Crystal  Space group  Case  Theory  Remark  Result  measured
wurtzite AlAs  P63mc  -  CHGNet 0.3.0 (machine-learned potential)  -  elastic constant C44 13.80 GPa; Poisson's ratio (Hill average) 0.405; Vickers hardness (empirical estimate) 1.800 GPa; longitudinal speed of sound in a polycrystal 4.561 km/s; transverse speed of sound in a polycrystal 1.822 km/s; elastic Debye temperature 214.3 K  AlAs (F-43m): Knoop hardness 490 kgf/mm², longitudinal speed of sound 5.7 km/s (approximate, derived from GaAs/AlAs superlattice line frequencies with elastic model, along growth axis, Raman folded acoustic phonons); AlAs (sphalerite, F-43m): Debye temperature 417 K; AlAs (zincblende, F-43m): Poisson's ratio 0.3
RhNiAl2  P4/mmm  at 1.5 GPa  MACE-MPA-0 (machine-learned potential)  without LO-TO splitting  highest zone-center phonon frequency 374 cm⁻¹  -
InAlP2  P-4m2  -  GFN1-xTB (tight binding)  -  volume 24 Å³ per atom  -
CuGaSi  F-43m  -  PBE  doubtful  density of states within about 0.4 eV of the Fermi level 0.276 states/eV per atom  -
HgBe3S2Se2  P3m1  -  PBEsol  -  volume 18 Å³ per atom  -
pyrochlore Cd2Sb2O7  -  +2% [001] uniaxial strain  PET-OMAD-S (machine-learned potential)  -  volume 13 Å³ per atom  -
Zr2SnPtSe8  -  2D sheet, lattice fixed to that of Zr2SnPtS8  HSE06  -  theoretical band gap 0.8 eV  -
Bi  P4/nmm  -  PBE  -  volume 35 Å³ per atom  Bi (R-3m): volume 35.07 Å³/atom (78 K, diffraction)
w-BN  -  (0001) in-plane biaxial strain of -2.4%  PBE  -  energy relative to the unstrained cell 25.26 meV/atom; mean in-plane stress, positive in tension -28.24 GPa  -
TiWC  P3m1  -  PBE  -  density of states within about 0.2 eV of the Fermi level 0.326 states/eV per atom; mean Fermi velocity 2.243 10⁵ m/s  -
ZrTiSi4  Amm2  (100) in-plane biaxial strain of -2.4%  MACE-MPA-0 (machine-learned potential)  -  volume 15 Å³ per atom  -
ScGa3O6  Cm  -  SevenNet-l3i5 (machine-learned potential)  -  formation energy -2.3 eV per atom  -
WMoSi4  P2  (001) in-plane biaxial strain of -1.5%  PET-OMat-S (machine-learned potential)  -  volume 13 Å³ per atom  -
K2BrI  P4/mmm  -  PBEsol  -  bulk modulus 13 GPa  -
Bi2RuFeO6  Cm  -  HSE06  -  theoretical band gap 0.0 eV  -
Li2MgMn3O8  R-3m  (0001) in-plane biaxial strain of -2.4%  CHGNet 0.3.0 (machine-learned potential)  -  volume 10 Å³ per atom  -
Cd3HgS2Se2  Pmm2  -1.5% biaxial strain in the (100) plane  Stillinger-Weber (force field)  -  volume 26 Å³ per atom  -
Si3CGe2  P3m1  -  LDA  -  formation energy 0.3 eV per atom  -
InGaAsSb  R3m  (0001) in-plane biaxial strain of +3.6%  MACE-MPA-0 (machine-learned potential)  without LO-TO splitting  highest zone-center phonon frequency 196 cm⁻¹  -
ScCrGe2  Cmcm  on the lattice of YCrGe2  PBE  -  net magnetic moment 0.6 μB per atom  -
InGa3Se2S2  P3m1  -  LDA  -  hole mass (harmonic mean over directions) 0.194 m_e  -
Ga3B3As2Sb4  Cm  -  PBEsol  -  formation energy 0.2 eV per atom  -
Ag2BiPS4  C2/m  -  PET-OMat-S+D3(BJ) (machine-learned potential)  -  volume 19 Å³ per atom  -
PbBiFeTiO6  Imm2  +1% biaxial strain in the (001) plane  PBEsol  -  largest spin moment on one atom 3.868 μB; energy relative to the unstrained cell 1.259 meV/atom; mean in-plane stress, positive in tension 1.538 GPa  -
HfVO4  Cmmm  -  PBE  -  lattice constant a 6.574 Å; lattice constant b 6.659 Å; lattice constant c 3.121 Å; density 7.134 g/cm³; mean distance to the nearest neighbour 1.971 Å  -
PbSnO2S  P4/mmm  at p = 3 GPa  PBEsol  -  density of states within about 0.2 eV of the Fermi level 0.037 states/eV per atom  -
In3Ga  Cmmm  at p = 4 GPa  PBEsol  doubtful  mean Fermi velocity 11.13 10⁵ m/s  -
Fe3NiB4  Cm  -0.5% [100] uniaxial strain  PBE  -  volume 8 Å³ per atom  -
YGaAl2N4  P3m1  -  PBE  doubtful: the cell is unstable against strain in DFT  elastic constant C11 261.4 GPa; elastic constant C12 86.95 GPa; elastic constant C13 93.44 GPa; elastic constant C33 283.6 GPa; elastic constant C44 -18.22 GPa  -
WMoO6  Imma  (001) in-plane biaxial strain of -1.5%  PBEsol  -  energy relative to the unstrained cell 8.524 meV/atom; mean in-plane stress, positive in tension -6.204 GPa  -
CdHgZnS3  P3m1  sheared by +2.25% between the [1-100] and [11-20] axes  CHGNet 0.3.0 (machine-learned potential)  -  energy relative to the unstrained cell 0.304 meV/atom; shear stress 0.174 GPa  -
Cu2FeSnSe4  I-42m  +0.5% biaxial strain in the (001) plane  PBEsol  -  net magnetic moment 0.0 μB per atom  -